Calculated properties

Task: estimate the SevenNet-0 (machine-learned potential) result for PdPtZn2 in P4/mmm (remark: without LO-TO splitting).
Answer: top zone-centre optical mode 178 1/cm

As measured, TiCoSb (F-43m) has a highest zone-centre phonon of 264 cm⁻¹ (half-Heusler, 300 K, Raman spectroscopy).
Task: estimate the PBEsol result for half-Heusler TiCoSb in F-43m, no. 216 (remark: without LO-TO splitting).
Answer: top zone-centre optical mode 265 1/cm

Task: estimate the r2SCAN result for FeSi-type OsSi in P2_13, no. 198 (remark: without LO-TO splitting).
Answer: top zone-centre optical mode 478 1/cm

Task: estimate the PBEsol result for AgCuS in Cmcm (remark: doubtful: it relaxed to a cell whose proportions differ from the given one's by over 8%; without LO-TO splitting).
Answer: top zone-centre optical mode 319 1/cm

Task: estimate the PET-OMAD-S+D3(BJ) (machine-learned potential) result for Ga1 In1 S1 Se1 in P-6m2, no. 187 ((0001) biaxial strain, ε = +0.75%) (remark: without LO-TO splitting).
Answer: top zone-centre optical mode 319 1/cm

Q: What does EAM (force field) give for Co1 Cu1 Ni2 in R3m, no. 160 (remark: without LO-TO splitting)?
A: The top zone-centre optical mode is 313 1/cm.

Task: estimate the PET-OMat-S (machine-learned potential) result for N1 V1 in P6_3/mmc, no. 194 ((0001) biaxial strain, ε = -3%) (remark: without LO-TO splitting).
Answer: top zone-centre optical mode 680 1/cm

Q: What does RPBE give for C2 Mo1 Si1 in P-4m2, no. 115 (remark: without LO-TO splitting)?
A: The top zone-centre optical mode is 700 1/cm.

Task: estimate the PET-OMat-S (machine-learned potential) result for an ultrathin sheet of Pb1 Se1 (+0.5% in-plane uniaxial strain perpendicular to the shortest lattice vector) (remark: without LO-TO splitting).
Answer: top zone-centre optical mode 164 1/cm

Q: What does PBEsol give for Na3 Sb1 in P6_3/mmc, no. 194 (in the unit cell of Na3As) (remark: without LO-TO splitting)?
A: The top zone-centre optical mode is 239 1/cm.

Q: What does PBE give for LuScO3 in P3m1 (remark: without LO-TO splitting)?
A: The top zone-centre optical mode is 536 1/cm.

Task: estimate the MACE-MPA-0 (machine-learned potential) result for Cs1 H4 K1 O5 S1 in Cm, no. 8 (remark: without LO-TO splitting).
Answer: top zone-centre optical mode 3206 1/cm

Q: What does PET-OMAD-S (machine-learned potential) give for WMo2C3 in P-6m2 (at 9 GPa) (remark: without LO-TO splitting)?
A: The top zone-centre optical mode is 754 1/cm.

Q: What does PET-OMat-S (machine-learned potential) give for Hg1 Se1 Te1 Zn1 in R3m, no. 160 (remark: without LO-TO splitting)?
A: The top zone-centre optical mode is 162 1/cm.

Q: What does PBEsol give for MoCoSi in F-43m (remark: without LO-TO splitting)?
A: The top zone-centre optical mode is 331 1/cm.

Q: What does SevenNet-0 (machine-learned potential) give for Ba2 Cu1 Se3 in P-6, no. 174 (remark: without LO-TO splitting)?
A: The top zone-centre optical mode is 247 1/cm.

Task: estimate the SevenNet-l3i5 (machine-learned potential) result for Co2 Fe1 Ni1 in P4/mmm, no. 123 (remark: without LO-TO splitting).
Answer: top zone-centre optical mode 348 1/cm

Task: estimate the PET-OMat-S (machine-learned potential) result for Ge1 Si3 Ti2 V2 in Pm, no. 6 (remark: without LO-TO splitting).
Answer: top zone-centre optical mode 463 1/cm

Q: What does PBEsol give for O4 Zn3 in Fd-3m, no. 227 (remark: without LO-TO splitting)?
A: The top zone-centre optical mode is 617 1/cm.

Task: estimate the PET-OMat-S (machine-learned potential) result for C15 TiCo2 (remark: without LO-TO splitting).
Answer: top zone-centre optical mode 366 1/cm

Task: estimate the PET-OMAD-S (machine-learned potential) result for Ag9 In1 Sb2 in P-6m2, no. 187 (remark: without LO-TO splitting).
Answer: top zone-centre optical mode 168 1/cm

Q: What does MACE-MPA-0 (machine-learned potential) give for H2 Nb1 Sc1 in Pmmm, no. 47 (+2.4% strain applied along the [100] axis) (remark: without LO-TO splitting)?
A: The top zone-centre optical mode is 1349 1/cm.

Q: What does rev-vdW-DF2 give for TiS2 in P-3m1 (on the lattice of TiSe2) (remark: without LO-TO splitting)?
A: The top zone-centre optical mode is 326 1/cm.

Task: estimate the PET-OMat-S (machine-learned potential) result for BaVSb2 in I4/mmm (remark: without LO-TO splitting).
Answer: top zone-centre optical mode 242 1/cm

Task: estimate the MACE-MPA-0 (machine-learned potential) result for Ir3O8 in Cmmm (remark: without LO-TO splitting).
Answer: top zone-centre optical mode 783 1/cm

Q: What does LDA give for rocksalt TiN in Fm-3m, no. 225 (remark: without LO-TO splitting)?
A: The top zone-centre optical mode is 554 1/cm.

Task: estimate the SevenNet-0 (machine-learned potential) result for SrSi2 in P4132 (+2.25% biaxial strain in the (001) plane, other dimensions held) (remark: without LO-TO splitting).
Answer: top zone-centre optical mode 298 1/cm

In the lab, AlN (F-43m) shows a highest zone-centre phonon of 646 cm⁻¹ (film, infrared spectroscopic ellipsometry).
Task: estimate the PBE result for wurtzite AlN in P6_3mc, no. 186 ((0001) biaxial strain, ε = -0.5%) (remark: without LO-TO splitting).
Answer: top zone-centre optical mode 711 1/cm

Q: What does r2SCAN give for B2 ScAl in Pm-3m (-2.4% biaxial strain in the (001) plane) (remark: doubtful: differences from other cells or methods may come from unequal k-meshes, smearings or other settings; without LO-TO splitting)?
A: The top zone-centre optical mode is 299 1/cm.

Q: What does PBE give for Hf1 O4 W1 in P4/mmm, no. 123 (remark: without LO-TO splitting)?
A: The top zone-centre optical mode is 631 1/cm.

Task: estimate the GFN1-xTB (tight binding) result for CuAu-ordered GaAlAs2 in P-4m2, no. 115 ((001) biaxial strain, ε = +2%) (remark: without LO-TO splitting).
Answer: top zone-centre optical mode 315 1/cm

Task: estimate the MACE-MPA-0 (machine-learned potential) result for Au1 P2 Tl1 in R3m, no. 160 (remark: without LO-TO splitting).
Answer: top zone-centre optical mode 224 1/cm